Computed values

1. SiO2 (P6422), -1.2% biaxial strain in the (11-20) plane: non-SCC DFTB (tight binding) volume per atom 12.9 Å³ per atom [experiment: unstrained SiO2 (P6222): volume 13.23 Å³/atom (diffraction)]
2. TiPt₃Al₂ intermetallic (P-3m1, no. 164): DFT-PBE volume per atom 15.3 Å³ per atom
3. 2H-gallium(II) sulfide, -0.75% axial strain in the [1-100] direction: PET-OMAD-S+D3(BJ) (machine-learned potential) volume per atom 20.2 Å³ per atom [experiment: unstrained GaS (P63/mmc): volume 21.57 Å³/atom (diffraction)]
4. NiAg₂Al₅ intermetallic (Pmm2, no. 25), -1.2% (001) biaxial strain: EAM (force field) (remark: doubtful: it relaxed to a cell whose proportions differ from the given one's by over 8%) volume per atom 16.0 Å³ per atom
5. spinel magnesium indium oxide, 5 GPa: DFT-PBEsol volume per atom 12.4 Å³ per atom
6. Hg₄S₃Te (I-42m, no. 121), ordered Fmm2 structure: DFT-PBEsol volume per atom 27.6 Å³ per atom
7. MoC2 (P6222): DFT-PBEsol volume per atom 8.5 Å³ per atom
8. SrMgOS (R3m, no. 160): DFT-PBE volume per atom 18.2 Å³ per atom
9. CuAlSiSe₄ (I-4, no. 82), +1.5% (001) biaxial strain: DFT-PBE volume per atom 23.7 Å³ per atom
10. type-VIII clathrate silicon, +1.2% axial strain in the [001] direction: Stillinger-Weber (force field) volume per atom 22.6 Å³ per atom [experiment: unstrained Si (Fd-3m): volume 20.02 Å³/atom (diffraction)]
11. rock-salt tin selenide (Fm-3m, no. 225): MS2 volume per atom 26.6 Å³ per atom [experiment: volume 27.27 Å³/atom (diffraction)]
12. chromium cobalt antimonide (CrCoSb₄) (P2/m, no. 10): DFT-PBEsol volume per atom 20.4 Å³ per atom
13. Na₂AlBC₂ (P-6m2, no. 187), 2 GPa: LAK (remark: doubtful: the cell isn't fully relaxed) volume per atom 12.1 Å³ per atom
14. tetragonal barium titanate, 4 GPa: PET-OMAD-S (machine-learned potential) volume per atom 12.3 Å³ per atom [experiment: BaTiO3 (P4mm) at ambient pressure: volume 12.86 Å³/atom (diffraction)]
15. tetragonal Ruddlesden-Popper Sr3Hf2O7 (I4/mmm): SCAN volume per atom 14.5 Å³ per atom
16. wurtzite CdSe (P63mc), +1.2% biaxial strain in the (0001) plane: bond-order (force field) volume per atom 28.0 Å³ per atom [experiment: unstrained CdSe (P63mc): volume 28.05 Å³/atom (diffraction)]
17. platinum nickel silicide (Pt₅NiSi₃) (Amm2, no. 38), -2% (001) biaxial strain: DFT-PBEsol volume per atom 13.8 Å³ per atom
18. zirconium titanium nitride (ZrTi₅N₆) (C2/m, no. 12): GFN1-xTB (tight binding) volume per atom 9.2 Å³ per atom
19. CuIn5Se8 (P-42m), +2% biaxial strain in the (001) plane: PET-OMAD-S (machine-learned potential) volume per atom 27.7 Å³ per atom
20. alumina (Al₂O₃) (R-3, no. 148): rSCAN volume per atom 8.9 Å³ per atom [experiment: Al2O3 (R-3c): volume 8.50 Å³/atom (diffraction)]
21. InAlSb2 (P3m1), -1.2% biaxial strain in the (0001) plane: SevenNet-0 (machine-learned potential) volume per atom 32.9 Å³ per atom
22. GeC₅ (P3m1, no. 156), -1.2% (0001) biaxial strain: DFT (LDA) volume per atom 7.2 Å³ per atom
23. hafnium tantalum niobium carbide (Hf₂TaNb₂C₅) (C2/m, no. 12): PET-OMat-S (machine-learned potential) volume per atom 11.8 Å³ per atom
24. indium gallium phosphide (InGa₃P₄) (Amm2, no. 38): GFN1-xTB (tight binding) volume per atom 23.2 Å³ per atom
25. AlSb (F-43m): r²SCAN+D3(BJ) volume per atom 29.0 Å³ per atom [experiment: volume 28.86 Å³/atom (diffraction)]
26. Mo₄S₃Se₄Te (Cm, no. 8), -1.6% axial strain in the [010] direction: PBE+D3(BJ) volume per atom 19.2 Å³ per atom
27. breithauptite (nickel antimonide): DFT-PBEsol volume per atom 16.8 Å³ per atom [experiment: volume 17.28 Å³/atom (diffraction)]
28. Ag₃Cu₂NiSn₂ intermetallic (Pm, no. 6), +4.5% (001) biaxial strain: PET-OMat-S (machine-learned potential) volume per atom 17.5 Å³ per atom
29. indium gallium aluminum antimonide (InGaAlSb₃) (P3m1, no. 156), -3.6% (0001) biaxial strain: DFT-PBEsol volume per atom 29.0 Å³ per atom
30. TiTaN2 (P3m1): SevenNet-l3i5 (machine-learned potential) volume per atom 12.7 Å³ per atom
31. Cr₂Tl intermetallic (I4/mmm, no. 139), +1.5% (001) biaxial strain: DFT-PBE volume per atom 15.4 Å³ per atom
32. GePtS₂Se₂ (P3m1, no. 156), -1.5% (0001) biaxial strain: PBE+D3(BJ) volume per atom 19.9 Å³ per atom